Simulation summary

[LAK] YIG garnet: cell length a = 12.481 angstrom [experimental value: a = 12.376 Å]
[DFT-PBE] uraninite (uranium dioxide): spin magnetic moment μS on the uranium atom = 1.69 μB [experimental value: ordered moment = 1.8 μB (fluorite, for U, 0 K)]
[r2SCAN+rVV10] tetraindium triselenide (Pnnm, No. 58): cell length a = 12.369 angstrom, b = 15.302 angstrom, unit cell dimension c = 4.099 angstrom [experimental value: a = 15.29, b = 12.307, c = 4.081 Å (orthorhombic layered, powder XRD, on the paper's own axes)]
[DFT (LDA)] zinc tungstate (P2/c, No. 13) (remark: without LO-TO splitting): top zone-centre optical mode = 897 1/cm [experimental value: highest zone-centre phonon = 908 cm⁻¹ (wolframite, monoclinic, powder, 300 K, Raman scattering)]